First-principles data

rev-vdW-DF2 gives HfO2 (space group P-3m1) an elastic constant C33 of 45.49 GPa and an elastic constant C44 of 11.75 GPa. r2SCAN+D3(BJ) predicts that Al4TeSe2S (space group #156) (in the unit cell of Ga4TeSe2S) has an elastic constant C33 of 46.90 GPa, an elastic constant C44 of 11.86 GPa and a Poisson's ratio (Hill average) of 0.253. GGA-PBE predicts that Zn2SSe (space group P3m1) has an elastic constant C33 of 122.8 GPa and an elastic constant C44 of 24.46 GPa. PBE+D3(BJ) gives 3R-MoSSe (space group #160) an elastic constant C33 of 60.81 GPa, an elastic constant C44 of 25.15 GPa and a Poisson's ratio (Hill average) of 0.202. GGA-PBEsol gives ordered GaP0.5Sb0.5 (space group #156) an elastic constant C33 of 140.1 GPa, an elastic constant C44 of 29.40 GPa, a Poisson's ratio (Hill average) of 0.257, a Vickers hardness (empirical estimate) of 5.395 GPa, a longitudinal speed of sound in a polycrystal of 4.715 km/s and a transverse speed of sound in a polycrystal of 2.697 km/s. GGA-PBEsol gives lead germanide (PbGe3) (space group #115) an elastic constant C33 of 76.79 GPa, an elastic constant C44 of 33.58 GPa, a Poisson's ratio (Hill average) of 0.280, a longitudinal speed of sound in a polycrystal of 3.636 km/s, a transverse speed of sound in a polycrystal of 2.011 km/s and an elastic Debye temperature of 222.2 K. r²SCAN predicts that ordered InP0.5As0.5 (space group #156) has an elastic constant C33 of 127.5 GPa, an elastic constant C44 of 25.84 GPa, a Poisson's ratio (Hill average) of 0.288, a Vickers hardness (empirical estimate) of 4.741 GPa, a longitudinal speed of sound in a polycrystal of 4.518 km/s and a transverse speed of sound in a polycrystal of 2.466 km/s. PBE+D3(BJ) gives HfSn3S2Se6 (space group #156) an elastic constant C33 of 33.74 GPa, an elastic constant C44 of 10.58 GPa and a Poisson's ratio (Hill average) of 0.243. GGA-PBE predicts that ordered In0.5Al0.5Sb (space group #115) has an elastic constant C33 of 64.96 GPa, an elastic constant C44 of 30.75 GPa, a Poisson's ratio (Hill average) of 0.267, a Vickers hardness (empirical estimate) of 3.650 GPa, a longitudinal speed of sound in a polycrystal of 3.950 km/s and a transverse speed of sound in a polycrystal of 2.228 km/s. PBE+D3(BJ) gives gallium telluride (GaTe) (space group #194) (in the unit cell of GaSe) an elastic constant C33 of 125.6 GPa, an elastic constant C44 of 25.92 GPa and a Poisson's ratio (Hill average) of 0.299. GGA-PBE gives hafnium niobium carbide (HfNbC2) (space group #123) an elastic constant C33 of 612.6 GPa, an elastic constant C44 of 178.6 GPa, a Poisson's ratio (Hill average) of 0.201, a longitudinal speed of sound in a polycrystal of 7.222 km/s, a transverse speed of sound in a polycrystal of 4.418 km/s and an elastic Debye temperature of 636.9 K. GGA-PBEsol gives trigonal Se (remark: doubtful: it relaxed to a cell whose proportions differ from the given one's by over 8%) an elastic constant C33 of 105.3 GPa, an elastic constant C44 of 39.89 GPa and a Poisson's ratio (Hill average) of 0.224. Measurements on Se (P3121) find a C33 of 74.1 GPa, a C44 of 14.9 GPa (hexagonal, single crystal, 300 K) and a Poisson's ratio of 0.27 (from measured elastic constants, ultrasonic). GGA-PBEsol predicts that 3R-AgGaO2 has an elastic constant C33 of 438.5 GPa, an elastic constant C44 of 16.01 GPa and a Poisson's ratio (Hill average) of 0.358. PBE+D3(BJ) gives Ga4Te2SeS (space group #156) an elastic constant C33 of 33.86 GPa and an elastic constant C44 of 9.98 GPa. GGA-PBEsol predicts that ordered Ta0.5Nb0.5N (space group #174) has an elastic constant C33 of 683.6 GPa, an elastic constant C44 of 195.9 GPa, a Poisson's ratio (Hill average) of 0.252, a longitudinal speed of sound in a polycrystal of 7.129 km/s, a transverse speed of sound in a polycrystal of 4.103 km/s and an elastic Debye temperature of 605.6 K. r²SCAN gives ordered Ta0.8Nb0.2C (space group #187) (in the unit cell of Ta4NbN5) an elastic constant C33 of 853.0 GPa, an elastic constant C44 of 94.72 GPa, a Poisson's ratio (Hill average) of 0.318, a longitudinal speed of sound in a polycrystal of 6.621 km/s, a transverse speed of sound in a polycrystal of 3.421 km/s and an elastic Debye temperature of 516.0 K. r²SCAN gives indium gallium nitride (In5GaN6) (space group #157) an elastic constant C33 of 250.4 GPa, an elastic constant C44 of 56.68 GPa, a Poisson's ratio (Hill average) of 0.313, a Vickers hardness (empirical estimate) of 9.577 GPa, a longitudinal speed of sound in a polycrystal of 5.847 km/s and a transverse speed of sound in a polycrystal of 3.053 km/s. LDA predicts that InGaAlN3 (space group P3m1) has an elastic constant C33 of 381.0 GPa, an elastic constant C44 of 71.23 GPa, a Poisson's ratio (Hill average) of 0.289, a Vickers hardness (empirical estimate) of 13.04 GPa, a longitudinal speed of sound in a polycrystal of 7.107 km/s and a transverse speed of sound in a polycrystal of 3.870 km/s. GGA-PBE gives hcp Hf (space group P63/mmc) an elastic constant C33 of 195.1 GPa, an elastic constant C44 of 53.68 GPa, a Poisson's ratio (Hill average) of 0.283, a longitudinal speed of sound in a polycrystal of 3.710 km/s, a transverse speed of sound in a polycrystal of 2.042 km/s and an elastic Debye temperature of 240.3 K. Experiment gives it a C33 of 197 GPa (hexagonal, single crystal, 298 K), a C44 of 55.7 GPa (hcp, 298 K), a Poisson's ratio of 0.3 (97.0 wt% Hf, 2.8 wt% Zr), a longitudinal speed of sound of 3840 m/s (polycrystal), a transverse speed of sound of 2000 m/s (hcp) and a Debye temperature of 252 K (compiled low-temperature limit). GGA-PBE gives PbAs2O6 (space group #162) an elastic constant C33 of 138.4 GPa, an elastic constant C44 of 40.11 GPa, a Poisson's ratio (Hill average) of 0.292, a longitudinal speed of sound in a polycrystal of 5.414 km/s, a transverse speed of sound in a polycrystal of 2.936 km/s and an elastic Debye temperature of 412.2 K. PBE+D3(BJ) gives HfSSe (space group #156) an elastic constant C33 of 43.98 GPa and an elastic constant C44 of 12.74 GPa. GGA-PBEsol predicts that rutile-type IrO2 has an elastic constant C33 of 666.9 GPa, an elastic constant C44 of 110.5 GPa and a Poisson's ratio (Hill average) of 0.347. rev-vdW-DF2 predicts that WMoSe2Te2 (space group #187) has an elastic constant C33 of 49.10 GPa and an elastic constant C44 of 18.57 GPa. LDA predicts that lead germanide (Pb5Ge11) (space group #156) has an elastic constant C33 of 120.5 GPa, an elastic constant C44 of 27.24 GPa, a Poisson's ratio (Hill average) of 0.254, a longitudinal speed of sound in a polycrystal of 3.667 km/s, a transverse speed of sound in a polycrystal of 2.105 km/s and an elastic Debye temperature of 233.9 K.